DFT results

As measured, WO3 (P21/c) has a band gap of 2.8 eV (n-type). tetragonal WO$_{3}$ [P4/nmm] was studied in LDA, where its calculated band gap equals 0.38 eV.

ZnMgSi [P$\bar{6}$m2] was studied in PBE, where its calculated band gap equals 0.00 eV.

Within rSCAN, Ir$_{4}$SiGe$_{3}$ [Pm] (constrained to the Ni$_{4}$SiGe$_{3}$ lattice) is found to have a calculated band gap of 0.00 eV.

Na2Zn3Te4 [P-43m] (+1% biaxial strain in the (111) plane, other dimensions held) was studied in HSE06@PBE, where its calculated band gap equals 1.79 eV.

Within HSE06, Al$_{2}$ScLaO$_{6}$ [R32] is found to have a calculated band gap of 5.65 eV.

Within r2SCAN, SnOsMn [P6$_{3}$/mmc] is found to have a calculated band gap of 0.00 eV.

Within r2SCAN, Ru4GeSi3 [R3] is found to have a calculated band gap of 0.24 eV.

As measured, Pb2CrO5 (C2/m) has a band gap of 2.4 eV (film, spectral photoconductivity). phoenicochroite (Pb$_{2}$CrO$_{5}$) (uniaxial strain ∥ [100]: -0.8%) was studied in PBEsol, where its calculated band gap equals 1.55 eV.

Experiment gives unstrained ZnS (2H, P63mc) a band gap of 3.91 eV (2 K, gap at Gamma). Within PBE, wurtzite ZnS [P6$_{3}$mc] (biaxially strained by -2% in the (0001) plane) is found to have a calculated band gap of 2.09 eV.

Within GLLB-SC, Sn$_{2}$S$_{3}$Se [P3m1] (biaxially strained by +3% in the (11$\bar{2}$0) plane) is found to have a calculated band gap of 1.18 eV.

Within LDA, CuGe$_{2}$SnO$_{5}$ [P3m1] (biaxially strained by +0.5% in the (0001) plane) is found to have a calculated band gap of 0.00 eV.

AlHf$_{6}$SiC$_{4}$ [P$\bar{6}$m2] (constrained to the Ti$_{6}$AlSiC$_{4}$ lattice) was studied in TPSS, where its calculated band gap equals 0.00 eV.